Calculated properties

Compound, Symmetry, System, Theory, Result, measured
triclinic S4 Sn1, "P1, No. 1", -, r2SCAN+rVV10, atomic volume 25.4 Å3/atom, -
CsAuBr3 perovskite, "I4/mmm, No. 139", -, PBE0, formation energy -0.99 eV/atom, -
monoclinic Cr1 Nb1 O6 V1, "Cm, No. 8", -, r²SCAN, net magnetic moment μ 0.44 Bohr magnetons per atom, -
rhombohedral Au3 Pb1 Rb3 Te1, "R3m, No. 160", -, HSE, calculated minimum direct energy gap 1.07 eV, -
CsMnF4, Pbam, -, r2SCAN+U, mass density 4.36 g/cm3; energy above the convex hull of competing phases -13 meV/atom, -
FeSi-type OsSi, "P2_13, No. 198", -, r²SCAN, net magnetic moment μ 0.00 Bohr magnetons per atom, -
tetragonal Pb1 Se3 Tl4, "P4/ncc, No. 130", -, HSE, calculated minimum direct energy gap 0.38 eV, "band gap 0.34 eV (tetragonal, single crystal, ellipsometry / UV-vis diffuse reflectance)"
orthorhombic O3 Pr1 Sc1, "Cmcm, No. 63", -, r²SCAN, mass density 6.01 g/cm3; energy above the convex hull of competing phases 91 meV/atom, "O3 Pr1 Sc1 (perovskite, Pnma): density 5.965 g/cm³ (from unit-cell volume)"
rhombohedral B1 Li6 N3, "R-3c, No. 167", -, GGA-PBE, mass density 1.89 g/cm3; energy above the convex hull of competing phases 71 meV/atom; cohesion energy 3.76 eV/atom, -
monoclinic At6 K2 Ti1, "P2_1/c, No. 14", nonmagnetic calculation, r2SCAN+rVV10, atomic volume 41.4 Å3/atom, -
hexagonal Fe3 Hf2 Mn1, "P6_3/mmc, No. 194", -, r²SCAN, formation energy -0.21 eV/atom, -
triclinic O3 Sb1 Ta1, "P1, No. 1", nonmagnetic calculation, r2SCAN+D4, formation energy -2.24 eV/atom, -
orthorhombic As1 La1 Te1, "Pnma, No. 62", start: r²SCAN, G0W0 from r2SCAN, minimum over k of Ec(k) − Ev(k) in r2SCAN-based G0W0 0.46 eV; offset of the smallest direct gap above the band gap in G0W0 starting from r2SCAN 0.02 eV, -
orthorhombic Hf1 Ir8 Sc1, "Amm2, No. 38", -, r²SCAN, mass density 19.47 g/cm3; energy above the convex hull of competing phases 35 meV/atom; cohesion energy 7.33 eV/atom; electronic density of states at the Fermi level N(EF) 0.74 per eV per atom, -
rhombohedral Al1 Co1 Lu1, "R-3m, No. 166", -, r²SCAN, formation energy -0.37 eV/atom, -
tetragonal Co1 I4 Rb2, "I-42m, No. 121", -, r2SCAN+U+rVV10, net magnetic moment μ 0.43 Bohr magnetons per atom, -
orthorhombic Mg1 Mn1 Si2, "Pnma, No. 62", -, r²SCAN, atomic volume 14.4 Å3/atom, -
orthorhombic NaClO4, -, -, r2SCAN+rVV10, mass density 2.66 g/cm3; energy above the convex hull of competing phases 49 meV/atom; cohesion energy 3.02 eV/atom, "density 2.48 g/cm³ (orthorhombic, single crystal), cohesive energy 2.818 eV per atom"
orthorhombic Au1 B1 F4, "Ccc2, No. 37", -, r²SCAN, atomic volume 16.7 Å3/atom, -
orthorhombic Br2 Cl2 Ru1, "Cmmm, No. 65", -, r2SCAN+rVV10, net magnetic moment μ 0.00 Bohr magnetons per atom, -
hexagonal B1 Ir1 Li1, "P6_3/mmc, No. 194", nonmagnetic calculation, r²SCAN, atomic volume 13.8 Å3/atom, B1 Ir1 Li1 (Fddd): volume 12.21 Å³/atom (diffraction)
hexagonal Ga1 Pb1 Ti6, "P-6m2, No. 187", -, GGA-PBE, mass density 6.66 g/cm3; cohesion energy 4.82 eV/atom; electronic density of states at the Fermi level N(EF) 0.78 per eV per atom, -
trigonal Fe1 In2 Li1 O5, "P3m1, No. 156", -, r2SCAN+U, maximum local magnetic moment 3.79 μ_B; volume magnetization μ0M 0.00 T; ferromagnetic stabilization energy relative to the lowest competing magnetic order -225 meV per magnetic atom, -
orthorhombic B1 Co1 Fe1 O4, "Pnma, No. 62", -, r²SCAN, calculated minimum direct energy gap 0.80 eV, -